cubic PtZnSn [F-43m] | r²SCAN+rVV10, for the best-conducting or the mean polarisation (remark: above a zero of ε1 at 2.76 eV that is too damped to count) | lowest plasmon energy for the most conductive or the average polarisation 14.85 eV
hexagonal KHgAs [P63/mmc] | hybrid DFT (HSE06) | HSE06 band gap 0.00 eV [expt.: band gap 0.14 eV (single crystal, thermal activation fit of resistivity)]
LiCu3S8 [C2/m] | DFT (r2SCAN) | optical transmission window width above the lowest-energy plasmon 0.34 eV | hyperbolic bandwidth 0.04 eV | chroma C* 38 | perceptual lightness L* 51 | CIELAB a* 36 | CIE 1976 colour parameter b* 11
cubic Ca2Rh [Fm-3m] | PBEsol with the coupling to phonons | electronic specific heat coefficient γ 7.61 mJ/(mol K²)